Calculated properties

According to SCAN, rock-salt NaCl [Fm-3m] has a mean atomic volume of 22 Å³/atom. When it is measured, the volume is 22.42 Å³/atom (295 K, diffraction).